DFT results

Calculations on Ir6 N3 Pt3 Ti7 (Pm-3m) with r²SCAN yield a volume of 13 Å3/atom. With r²SCAN, we obtain for B1 Ba3 O3 P1 (P63/mmc) a volume of 22 Å3/atom. Experiment gives B1 Ba3 O3 P1 (P63/mmc) a volume of 22.13 Å³/atom (diffraction). With r²SCAN, we obtain for Ca4 H8 N2 (Cm) a formation energy of -0.7 eV atom⁻¹. Calculations on H at an interstitial site in C2 Nb2 Ta1 (R-3m) with r²SCAN yield a binding energy E_b of one inserted H atom of 0.32 eV, a lattice volume expansion due to a single hydrogen interstitial of 1.8 Å^3 and a change in total magnetic moment of the cell on adding one H atom of 0.00 Bohr magnetons. With the study of doping limits (r2SCAN, against HSE06's band edges), we obtain for Be1 Mg1 Te2 (I-42d) a p-type Fermi-level pinning energy above the valence-band maximum of -0.29 eV, a CBM energy minus n-type Fermi-level pinning energy of 0.62 eV and a max(n-type doping limit below CBM, p-type doping limit above VBM) of 0.62 eV. With r²SCAN, we obtain for Ti2BiO (Cmcm) (remark: the magnetic order is undecided) a largest atomic magnetic moment of 0.54 Bohr magnetons, a μ_0M_s of 0.15 T, a magnitude of the spin polarization at the Fermi level of 12 % and an energy gain of the FM state over the most stable alternative spin configuration of 0.0 meV per magnetic atom. Calculations on CoPdPt2 (R3m) with r²SCAN yield a bulk modulus K of 231 GPa. Calculations on Cl1 In7 Mo1 Sb15 Sn4 Zn4 (P1) with r2SCAN+rVV10 yield a crystal density of 5.70 g/cm³ and an energy of cohesion of 2.86 eV atom⁻¹. With r²SCAN, we obtain for Ni2 Sn1 (P4/nmm) a volume of 14 Å3/atom. Calculations on NiInAlBr6 (P21/m) with r²SCAN yield a crystal density of 3.58 g/cm³, a formation energy with respect to competing phases of 65 meV per atom and an energy of cohesion of 3.01 eV atom⁻¹. Calculations on Nd8O9Se3 (P21/m) with r²SCAN yield a bulk modulus K of 75 GPa. Calculations on the (0 0 1) facet of sodium tetrathiotantalate (Na3TaS4) (P-421c) with r²SCAN yield a specific surface energy of 0.3 J m-2. With r2SCANh, we obtain for Nb10 O40 Pd1 Sr8 Tl4 U1 (P4/m) a net spin moment of 0.0 μ_B/atom. Calculations on Se4 Tl1 Zr2 (Cmcm) with r2SCAN+rVV10 yield a shear modulus of 28 GPa and an elastic modulus (E) of 74 GPa. With r²SCAN, we obtain for a neutral N vacancy in B1 Hf5 N4 (I4/m) (nitrogen chemical potential at its upper limit) a formation energy E_f of 3.7 eV. Calculations on B2 Mn1 Y1 (Pnma) (elements: metals) with r²SCAN yield a minimum anti-site pair energy of 3.29 eV. With r2SCAN+rVV10, we obtain for Ag2Cd7S8 (P-4m2) a formation energy of -0.6 eV atom⁻¹. Calculations on Hf1 N1 Sc3(0001) surface (P3m1) with r²SCAN yield a specific surface energy of 1.3 J m-2. Calculations on Nb4 Rb1 S4 Ta22 (P4/mmm) with r²SCAN yield a net spin moment of 0.0 μ_B/atom. With PBEsol, we obtain for C6 Nb7 Zn2 (R-3m) a net spin moment of 0.0 μ_B/atom. With r²SCAN, we obtain for C1 F1 Nb1 (P4/mmm) a crystal density of 5.37 g/cm³, a formation energy with respect to competing phases of 336 meV per atom, an energy of cohesion of 6.32 eV atom⁻¹ and an electronic density of states at the Fermi level N(E_F) of 0.08 per eV per atom. With r2SCAN+rVV10, we obtain for the (110) surface of LiCoGa2 (Fm-3m) a specific surface energy of 1.3 J m-2. With r²SCAN, we obtain for Ag1 Bi1 Nb4 W2 (Cmcm) a volume of 20 Å3/atom. With r²SCAN, we obtain for GaTaO4 (Pbcn) a crystal density of 8.26 g/cm³, a formation energy with respect to competing phases of 18 meV per atom and an energy of cohesion of 6.36 eV atom⁻¹. Calculations on Zr3Ti3Pb2B (P-62m) with r²SCAN yield a bulk modulus K of 115 GPa. With r²SCAN, we obtain for Hf1 N3 Ti2 (C2/c) a shear modulus of 180 GPa and an elastic modulus (E) of 444 GPa. Calculations on NaScTe (I4/mmm) with PBEsol yield a formation energy of -0.8 eV atom⁻¹. Calculations on Al1 Ga2 S2 Se2 (P-3m1) with HSE06 yield a calculated bandgap energy of 2.4 eV. With r2SCAN+rVV10, we obtain for As1 C1 Th2 (Fd-3m) a calculated bandgap energy of 0.0 eV. Calculations on Hf13Mo3N16 (R3m) with r²SCAN yield a shear modulus of 135 GPa and an elastic modulus (E) of 350 GPa. With r2SCAN+U, we obtain for Ni3MoO6 (R3) a volume of 10 Å3/atom. Calculations on B8 Pt1 Ta7 (Pmmm) with r²SCAN yield a formation energy of -0.8 eV atom⁻¹.